Task: estimate the LDA result for nickel diselenide [Pa-3] (+3% isotropic strain within the (111) plane).
Answer: calculated energy gap 0.0 eV

Q: What does LDA give for W3MoSe3Te5 [Pm]?
A: The calculated energy gap is 0.0 eV.

Q: What does HSE06@PBE give for zinc-blende ZnSe (-2.25% isotropic strain within the (110) plane)?
A: The calculated energy gap is 2.4 eV.
As measured, unstrained ZnSe (F-43m) has a band gap of 2.82 eV.

Task: estimate the GW (G0W0@PBE) result for cubic CaTiO3 [Pm-3m] (at 6 GPa).
Answer: calculated energy gap 3.5 eV
Experimentally, CaTiO3 (Pnma) at ambient pressure has a band gap of 3.2 eV (powder, 295 K, UV-vis absorption).

Task: estimate the PBE result for VWSi4 [C2/m].
Answer: calculated energy gap 0.0 eV

Task: estimate the HSE06@PBE result for Ca2MgMoO6 [I4/m].
Answer: calculated energy gap 4.2 eV

Q: What does PBE0@PBE give for SnCdO2 [P21/m]?
A: The calculated energy gap is 1.7 eV.

Task: estimate the PBEsol result for TiNbRu4Al2 [R-3m] (+1% isotropic strain within the (0001) plane).
Answer: calculated energy gap 0.0 eV

Task: estimate the GW (G0W0@PBE) result for ZrPCl [P-4m2] (under 0.5 GPa pressure).
Answer: calculated energy gap 1.0 eV

Task: estimate the GW (G0W0@PBEsol) result for O3-NaScO2 [R-3m] (-1.5% isotropic strain within the (0001) plane).
Answer: calculated energy gap 6.4 eV

Q: What does GW (G0W0@PBE) give for GaAlAs2 [P3m1]?
A: The calculated energy gap is 1.5 eV.

Task: estimate the LAK result for Zn2Te3O8 [C2/c].
Answer: calculated energy gap 3.8 eV
Experiment gives Zn2Te3O8 (C2/c) a band gap of 3.75 eV (single crystal, optical absorption).

Q: What does HSE06 give for cubic perovskite strontium tin oxide?
A: The calculated energy gap is 2.7 eV.
When SrSnO3 (Pnma) is measured, the optical gap is 3.88 eV (298 K, direct allowed, undoped sample, UV-visible absorption).

Q: What does PBE0@PBE give for Ga3AlO6 [R3] (-1.5% isotropic strain within the (0001) plane)?
A: The calculated energy gap is 5.6 eV.
Experimentally, Al0.5Ga1.5O3 (alloy, monoclinic beta, C2/m) has a band gap of 5.15 eV (film, XPS energy loss onset).

Task: estimate the LDA result for ZrNiSi2 [Pmn21] (-0.5% isotropic strain within the (001) plane).
Answer: calculated energy gap 0.0 eV

Q: What does GLLB-SC give for wurtzite AlN [P63mc] (-2% uniaxial strain along [0001])?
A: The calculated energy gap is 6.2 eV.
As measured, unstrained AlN (wurtzite, P63mc) has a band gap of 6.2 eV (300 K, direct).

Q: What does r2SCAN give for MgCdS2 [P3m1] (+4.5% uniaxial strain along [11-20])?
A: The calculated energy gap is 2.3 eV.

Q: What does PBEsol give for Ru6Ir [P-3m1] (under 6 GPa pressure)?
A: The calculated energy gap is 0.0 eV.

Task: estimate the HSE06@PBE result for Al2PAs [R3m] (+0.75% isotropic strain within the (11-20) plane).
Answer: calculated energy gap 2.0 eV

Task: estimate the HSE06 result for LaYAl2O6 [R32].
Answer: calculated energy gap 6.3 eV

Q: What does PBEsol give for Li2MnCoP2 [P-4m2] ((001)-plane biaxial strain: +1%, cell clamped out of plane)?
A: The calculated energy gap is 0.0 eV.

Task: estimate the PBE result for Pb2AsTaS6 [C2/m].
Answer: calculated energy gap 0.4 eV

Q: What does HSE06@PBE give for Pb2YInTe5 [P21]?
A: The calculated energy gap is 1.7 eV.

Q: What does LDA give for quicksilver [P6/mmm]?
A: The calculated energy gap is 0.0 eV.
Measurements on Hg (solid) find a band gap of 0 eV (a metal, no gap).